Simulation summary

zirconium tin selenide ZrSnSe₄, 2D slab, biaxial in-plane strain ε = +1%
functional: r²SCAN
electron affinity: 6.24 eV

tetragonal hafnium niobium germanide Hf₂NbGe₂ (space group P4/mbm)
functional: r²SCAN
density: 10.98 g/cm³
mean distance to the nearest neighbour: 2.637 Å
lattice constant a: 6.935 Å
lattice constant c: 3.743 Å
mean distance from the Nb site to its 4 nearest neighbours: 2.721 Å

tetragonal GdAuOSe (space group P4/nmm)
functional: r2SCANh
largest spin moment on one atom: 6.781 μB

cubic LuF₃ (lutetium trifluoride) (space group Pm-3m), uniaxial ε_[001] = +2.4%, ε_⊥ = 0
functional: MACE-MPA-0 (machine-learned potential)
energy relative to the unstrained cell: 6.528 meV/atom
uniaxial stress, positive in tension: 4.389 GPa

tetragonal Li-Zr-Ni-In compound LiZrNiIn (space group P4₂22)
functional: optB86b-vdW
calculated band gap: 0.00 eV

TiNiCu2 (space group P4/nmm)
functional: MACE-MPA-0 (machine-learned potential)
shear modulus (Hill average): 37.71 GPa
Young's modulus (Hill average): 104.1 GPa
elastic constant C11: 163.9 GPa
elastic constant C12: 154.8 GPa
elastic constant C13: 107.1 GPa
elastic constant C33: 241.2 GPa

HfZrAg8 (space group C2/m)
functional: GGA-PBEsol
density of states within about 0.2 eV of the Fermi level: 0.425 states/eV per atom

rhombohedral cobalt tin chloride CoSnCl₆ (space group R-3)
functional: GGA-PBEsol
volume: 22.0 Å³/atom

Pt5Se6Te4 (space group P-3m1), +1.5% uniaxial strain along [1-100]
functional: HSE06+D3(BJ)
density of states within about 0.4 eV of the Fermi level: 0.272 states/eV per atom

NiAl2 (space group Fm-3m), on the lattice of NiSi2
functional: DFT-LDA
density of states within about 0.2 eV of the Fermi level: 0.383 states/eV per atom
mean Fermi velocity: 9.589 10⁵ m/s
largest spin moment on one atom: 0.000 μB

monoclinic magnesium hafnium zirconium nitride Mg₂HfZrN₄ (space group P2/m), -1% (001) biaxial strain
functional: r2SCANh
calculated smallest direct gap: 2.073 eV

TiMnO₃-II, at 2.5 GPa
functional: GGA-PBEsol
volume: 10.3 Å³/atom
expt.: TiMnO3 (R-3) at ambient pressure: volume 10.89 Å³/atom (diffraction)